Simulation summary

Within DFT (LDA), GeZrO₄ (space group Pmmn, no. 59) (remark: doubtful) is found to have a direction-averaged hole mass m_h (harmonic mean) of 1.369 mₑ.

Within DFT-PBE, ScBiO₂S (space group I4mm, no. 107) (remark: without LO-TO splitting) is found to have a highest phonon wavenumber at q = 0 (without LO–TO splitting) of 514 1/cm.

CoAg2Cu (space group P-6m2) was studied in DFT-PBEsol, where its enthalpy of formation equals 0.3 eV atom⁻¹.

Within DFT-PBEsol, CaPd₅ (space group P6/mmm, no. 191) (+0.8% (0001) biaxial strain) is found to have a density of states within about 0.2 eV of the Fermi energy of 0.852 states/eV per atom, an E(ε) − E(0) of 1.492 meV per atom and a direction-averaged in-plane stress σ_ip (positive for tension) of 1.742 GPa.

Cs₂RbTaO₈ (space group I4̄2m, no. 121) was studied in MACE-MPA-0 (machine-learned potential), where its mean atomic volume equals 20 Å³ per atom.

Within MACE-MPA-0 (machine-learned potential), hexagonal La₂O₃ (space group P3̄m1, no. 164) (under uniaxial strain of +2% in the [112̄0] direction) (remark: without LO-TO splitting) is found to have a highest phonon wavenumber at q = 0 (without LO–TO splitting) of 410 1/cm. Measurements on unstrained La2O3 (P-3m1) find a highest zone-centre phonon of 408 cm⁻¹ (single crystal, Raman spectroscopy).

Within DFT-PBE, MgZnO₂ (space group R3m, no. 160) (at p = 8 GPa) is found to have a calculated smallest direct gap of 1.481 eV. In the lab, MgZnO2 (alloy, P63mc) shows a band gap of 4.5 eV (film).

Within DFT (r2SCAN), full-Heusler MnCo₂Ge is found to have a bulk elastic modulus of 215 GPa.

Within DFT-PBEsol, Co₂Ge (space group Pnma, no. 62) is found to have a total magnetic moment per atom of 0.4 μB per atom.

Co₃Au₃Sn₂ (space group P6̄m2, no. 187) (-1.5% (0001) biaxial strain) was studied in PET-OMat-S (machine-learned potential), where its E(ε) − E(0) equals 2.747 meV per atom and its direction-averaged in-plane stress σ_ip (positive for tension) equals -1.820 GPa.

Within DFT-PBE, ZrW₂HfSi₄ (space group Pmm2, no. 25) (at p = 4 GPa) is found to have a mean atomic volume of 16 Å³ per atom.

Within MACE-MPA-0 (machine-learned potential), Cu₂MgHfS₄ (space group P3̄m1, no. 164) is found to have an enthalpy of formation of -0.8 eV atom⁻¹.

ScCd₃C (space group Pm3̄m, no. 221) (at the lattice parameters of ScAg₃C) was studied in PET-OMat-S (machine-learned potential), where its isotropic shear modulus μ (Hill approximation) equals 34.10 GPa, its polycrystalline Young's modulus (Hill) equals 94.86 GPa, its elastic modulus C11 equals 209.8 GPa, its elastic modulus C12 equals 112.2 GPa and its elastic modulus C44 equals 26.73 GPa.

LiBiTe₂ (space group R3̄m, no. 166) was studied in SevenNet-0 (machine-learned potential), where its elastic modulus C44 equals 16.82 GPa, its Poisson's ratio (Hill) equals 0.287, its isotropic aggregate V_P equals 2.863 km/s, its shear sound speed (polycrystalline) equals 1.564 km/s and its elastic Debye temperature θ_D equals 167.5 K.

Hf3V2Ga3 (space group P63/mcm) was studied in DFT-PBE, where its largest atomic spin magnetic moment equals 0.030 μB.

Within DFT-PBE, B2 LaMg (space group Pm-3m) (+1% biaxial strain in the (110) plane, other dimensions held) is found to have an average nearest-neighbor distance ⟨d_NN⟩ of 3.446 Å, a minimum distance from Mg to its nearest neighbors of 3.446 Å and a maximum first-shell bond length around magnesium of 3.468 Å.

Within PBE+U, SrDyMn₄O₇ (space group C2, no. 5) is found to have a mean atomic volume of 14 Å³ per atom.

Ge₃S₂Se (space group P3̄m1, no. 164) was studied in optB88-vdW, where its bulk elastic modulus equals 62 GPa.

Within AM05, TiWO₅ (space group C2, no. 5) (at the lattice parameters of HfWO₅) is found to have a calculated smallest direct gap of 1.810 eV.

Within DFT (r2SCAN), BaCaTiZrO₆ (space group F4̄3m, no. 216) is found to have a mean atomic volume of 13 Å³ per atom.

Within SCAN, GaInO₃ (space group R3̄c, no. 167) (remark: doubtful: it includes the strain energy of another functional's geometry) is found to have an enthalpy of formation of -1.9 eV atom⁻¹.

Within DFT (r2SCAN), chalcopyrite CdGeP₂ is found to have a mean atomic volume of 22 Å³ per atom. Experiment gives CdGeP2 (I-42d) a volume of 22.15 Å³/atom (diffraction).

Pt₃Se₄Te₂ (space group P3m1, no. 156) (+1% (0001) biaxial strain) was studied in DFT (LDA), where its density of states within about 0.2 eV of the Fermi energy equals 0.349 states/eV per atom.

Sn3C2Ge (space group P3m1) was studied in PET-OMat-S (machine-learned potential), where its mean atomic volume equals 20 Å³ per atom.

Within GLLB-SC, SnPtS₄ (space group P3m1, no. 156) is found to have a calculated smallest direct gap of 1.992 eV.

Ga4AlP2As3 (space group R3m) (+0.5% biaxial strain in the (0001) plane) was studied in DFT (LDA), where its length of lattice vector a equals 3.934 Å, its c equals 47.77 Å, its ρ_calc equals 4.610 g/cm^3, its average nearest-neighbor distance ⟨d_NN⟩ equals 2.388 Å, its minimum distance from Ga to its nearest neighbors equals 2.347 Å and its maximum first-shell bond length around gallium equals 2.429 Å.

Ge₂SiN₄ (space group P2₁/m, no. 11) (+1.5% equibiaxial strain in (001), other strain components zero) was studied in DFT (LDA), where its E(ε) − E(0) equals 7.831 meV per atom and its direction-averaged in-plane stress σ_ip (positive for tension) equals 7.154 GPa.

Ni4GeSi3 (space group R3) (-1.2% biaxial strain in the (0001) plane) was studied in DFT (r2SCAN), where its density of states within about 0.2 eV of the Fermi energy equals 0.327 states/eV per atom, its E(ε) − E(0) equals 2.931 meV per atom and its direction-averaged in-plane stress σ_ip (positive for tension) equals -3.427 GPa.

Within SevenNet-0 (machine-learned potential), Ti₃Nb₂Cr₃N₈ (space group Pm, no. 6) (+1.2% (010) biaxial strain) is found to have a mean atomic volume of 10 Å³ per atom.

VMoN₂ (space group P4/mmm, no. 123) was studied in DFT-PBEsol, where its density of states within about 0.2 eV of the Fermi energy equals 0.799 states/eV per atom, its near-E_F spin polarization equals 16.41 % and its largest atomic spin magnetic moment equals 0.455 μB.

WRu₂N₃ (space group P6̄m2, no. 187) was studied in DFT-PBEsol, where its mean atomic volume equals 10 Å³ per atom.

Within DFT (LDA), a nanosheet of CuCl (remark: without LO-TO splitting) is found to have a highest phonon wavenumber at q = 0 (without LO–TO splitting) of 228 1/cm.